Calculated properties

beryllium nitride (space group P63/mmc)
functional: rSCAN
average electron effective mass: 0.35 m_0

VPt (space group Pm-3m)
functional: GAM
mean atomic volume: 15.6 Å³ per atom
measured: VPt (P4/mmm): volume 14.08 Å³/atom (diffraction)

Rb2HCl (space group P4/mmm)
functional: DFT (PBEsol)
average electron effective mass: 0.55 m_0

HfNi4S4 (space group I-42m)
functional: MS1
mean atomic volume: 16.4 Å³ per atom

TaNbCo4Mo2 (space group P-4m2)
functional: r2SCAN meta-GGA
average DOS within approximately ±0.2 eV of the Fermi level: 1.292 states/eV per atom

Cd2Hg2ZnTe5 (space group I-4m2)
functional: DFT (PBEsol)
mean atomic volume: 33.1 Å³ per atom

C6H9N3S2 (space group P21)
functional: HSE06+D3(BJ)
mean atomic volume: 11.7 Å³ per atom

HNiOF (space group R3m), parallel spins
functional: r2SCAN meta-GGA
mean atomic volume: 9.6 Å³ per atom

Y3Pd (space group Cmcm), at 6 gigapascals
functional: DFT (PBEsol)
average DOS within approximately ±0.2 eV of the Fermi level: 1.086 states/eV per atom

PtCo2CuAl4 (space group R-3m), with the lattice vectors of NiCo2CuAl4
functional: r2SCAN meta-GGA
mean nearest-neighbour distance: 2.444 Å
Pt-site bond length averaged over the 8 nearest neighbours: 2.516 Å

Au3Ge (space group Imm2)
functional: r2SCAN meta-GGA
polycrystalline longitudinal sound velocity: 2.805 km/s
shear sound speed (polycrystalline): 1.064 km/s
θD from the mean sound velocity: 135.8 K

ScBr2I (space group C2/m)
functional: r2SCAN+D3(BJ)
average electron effective mass: 1.26 m_0

Hg3Zn4Te7 (space group R3m), -1.5% biaxial strain in the (0001) plane
functional: r2SCAN meta-GGA
mean atomic volume: 30.8 Å³ per atom

NbCr3C4 (space group Fmm2)
functional: r2SCAN meta-GGA
average DOS within approximately ±0.2 eV of the Fermi level: 0.411 states/eV per atom

RuVCoGa (space group F-43m), with the lattice vectors of RuFeCoGa
functional: DFT-LDA
average DOS within approximately ±0.2 eV of the Fermi level: 1.063 states/eV per atom
Fermi velocity averaged over the Fermi surface: 1.769 10⁵ m/s
spin polarization around the Fermi energy: 51.65 %
max. atomic spin moment ms: 0.497 Bohr magnetons

cubic zirconium trialuminide
functional: SevenNet-l3i5 (machine-learned potential)
K0: 102 GPa